Computed values

According to PBEsol, TiCo2NiSi5 [Imm2, No. 44] has a length of lattice vector a of 3.781 Å, a lattice parameter b of 11.50 Å and a c lattice constant of 5.454 Å.
According to PET-OMat-S (machine-learned potential), the neutral Si self-interstitial (Si_{i}) in Co3NiSi8 [Pmmm, No. 47] (24-site supercell, all Δμ = 0 relative to the elemental phases) has a ΔE_f of 2.87 eV.
At the PET-OMat-S+D3(BJ) (machine-learned potential) level, the CdHgS2(100) surface [Pca2_1, No. 29] (d_slab = 3.6 Å) shows an E_surf of 0.35 J m⁻².
At the LDA level, an isolated sheet of 4Hb-TaSe2 (4 monolayers) shows a density of states within about 0.2 eV of the Fermi energy of 0.650 states/eV per atom.
According to PBE, TaNbP2O10 [P4mm, No. 99] has a crystallographic density D_x of 4.725 g/cm3, a nearest-neighbor distance averaged over all atoms of 1.611 Å, a length of lattice vector a of 6.501 Å, a c lattice constant of 4.123 Å, an avg. NN distance (Nb) of 1.765 Å and an avg. NN distance (Ta) of 1.804 Å.
According to PBE+D3(BJ), an isolated sheet of CrMn3O8 [R-3m, No. 166] (2 monolayers) has a cleavage energy E_cl of 0.28 J m⁻².
According to PBEsol, Ni2TlSe2 [I4/mmm, No. 139] has a length of lattice vector a of 3.810 Å, a c lattice constant of 13.15 Å, a crystallographic density D_x of 8.344 g/cm3, a nearest-neighbor distance averaged over all atoms of 2.534 Å and a shortest interatomic distance d_min of 2.339 Å. When it is measured, a = 3.866, c = 13.41 Å (diffraction).
According to rev-vdW-DF2, the CrSi2-type TaGe2(0001) surface (d_slab = 11.2 Å) has a calculated band gap E_g of 0.00 eV. Experimentally, bulk TaGe2 (C40, P6222) has a band gap of 0 eV (a metal, no gap).
At the r2SCAN level, a neutral Cl vacancy (5-fold site) in Li6VCl8 [Fm-3m] (30-atom cell) shows a total spin magnetic moment of the cell of 6.999 μ_B and a max. atomic spin moment m_s of 2.907 μ_B.
At the PBE level, a neutral Sc-site vacancy (V_{Sc}) in Cu2ScGaO4 [P-3m1, No. 164] (cell size N_atoms = 32) shows a calculated largest E_g near the Fermi energy of 0.516 eV and a calculated HOMO-LUMO energy gap ΔE_HL of 0.000 eV.
At the LDA level, a (001) film of NiSi (about 11 Å thick) shows a density of states within about 0.2 eV of the Fermi energy of 0.378 states/eV per atom.
According to PET-OMat-S (machine-learned potential), the WMoN2(110) surface [I4mm, No. 107] (d_slab = 6.0 Å) has an E_surf of 1.77 J m⁻².
At the PET-MAD-S 1.6 (machine-learned potential) level, beta-Pd2As shows a cell volume per atom of 15.7 Å3/atom. As measured, Pd2As (Cmc21) has a volume of 14.98 Å³/atom (diffraction).
At the LDA level, an isolated sheet of 1T'-MoTe2 (2 monolayers) shows a work function of 4.72 eV. Measurements on MoTe2 (1T' (monoclinic), P21/m) find a work function of 4.5 eV (film, UPS).
At the HSE06@PBE level, InBN2 [P3m1, No. 156] shows a calculated band gap E_g of 1.81 eV.
At the PBE level, the CuNi(110) surface [P4/mmm, No. 123] (d_slab = 7.0 Å) shows a density of states within about 0.2 eV of the Fermi energy of 1.109 states/eV per atom, a spin polarization near E_F of -62.74 % and a max. atomic spin moment m_s of 0.682 μ_B.
At the HSE06 level, an isolated sheet of ZrTiHf4S12 (remark: doubtful: it includes the strain energy of another functional's geometry) shows a ΔE_mix vs. isostructural 2D ZrHf2S6 and 2D TiHf2S6 of 2.465 meV atom⁻¹.
According to PBE, Ga5PAs4 [R3m, No. 160] has an elastic stiffness coefficient c13 of 28.03 GPa, an elastic stiffness coefficient c33 of 135.3 GPa, an elastic stiffness coefficient c44 of 37.81 GPa, a Poisson's ratio ν_H in the Hill approximation of 0.227, a Vickers hardness H_V from an empirical formula of 6.413 GPa and a longitudinal sound velocity v_l (polycrystalline) of 4.966 km/s.
At the MS2 level, a sheet of 1T-SnSe2 [P-3m1] (4 layers) shows a CBM depth below vacuum of 5.22 eV. In the lab, SnSe2 (P-3m1) shows an electron affinity of 5.18 eV (n-type).
At the PET-MAD-S 1.6 (machine-learned potential) level, a Se dopant on a S site (Se_{S}) in 1T-TaS2 (substitution level 1/18) (remark: doubtful: it includes the strain energy of another functional's geometry) shows a substitution energy of 0.46 eV.
According to PBEsol+D3(BJ), the beta-Si3N4(0001) surface (d_slab = 7.3 Å) has a CBM depth below vacuum of 3.97 eV. Measurements on Si3N4 (amorphous) find an electron affinity of 2 eV.
At the PBEsol level, TaNbO5 [P2/m, No. 10] shows a cell volume per atom of 13.8 Å3/atom.
According to optB86b-vdW, ZrMoS4 [P-6m2, No. 187] (remark: doubtful: it includes the strain energy of another functional's geometry) has a formation energy from the elements of -1.21 eV atom⁻¹.
At the PBE+D3 level, a F dopant on an O site (F_{O}) (2-fold site) in Na3NO3 [I4cm, No. 108] (doped with 8.33% fluorine) (remark: doubtful: the cell isn't fully relaxed) shows a total spin magnetic moment of the cell of 1 μ_B and a max. atomic spin moment m_s of 0.591 μ_B.
According to HSE06, a sheet of P2Se3 [P21/c] (2 layers) has a calculated lowest direct bandgap of 2.625 eV.
According to HSEsol, the (001) surface of rutile SnO2 [P42/mnm] (8.1 Å film) has a calculated lowest direct bandgap of 1.935 eV. In the lab, SnO2 (P42/mnm) shows a band gap of 3.7 eV (n-type).
According to SevenNet-0 (machine-learned potential), Hf2PtNiGe2 [R3m, No. 160] has a formation energy from the elements of -0.82 eV atom⁻¹.
According to r2SCAN, a neutral O-site vacancy (V_{O}) (next to 1 Ti) in tetragonal BaTiO3 (30-site supercell, all Δμ = 0 relative to the elemental phases) (remark: doubtful: it includes the strain energy of another functional's geometry) has a ΔE_f of 5.63 eV.
At the PBE level, a sheet of NbWS2Se2 shows a work function of 5.85 eV.
At the optB88-vdW level, GaScAl2N4 [Pm] shows a hole effective mass m_h* harmonically averaged over directions of 2.977 m0.
According to r2SCAN, a La dopant on a Th site (La_{Th}) in ThTiB4 [Cmmm, No. 65] (substitution level 1/4) has a length of lattice vector a of 7.604 Å, a lattice parameter b of 9.735 Å, a c lattice constant of 3.726 Å, a mean distance between the dopant and its 18 nearest neighbours of 2.937 Å and a volume change per atom of 0.560 %.
At the LDA level, a neutral Se-on-S antisite (Se_{S}) (site 4 of 6) in Hf3ZrS6Se2 [Cm, No. 8] (24-site supercell, all Δμ = 0 relative to the elemental phases) (remark: doubtful: it includes the strain energy of another functional's geometry) shows a ΔE_f of 0.70 eV.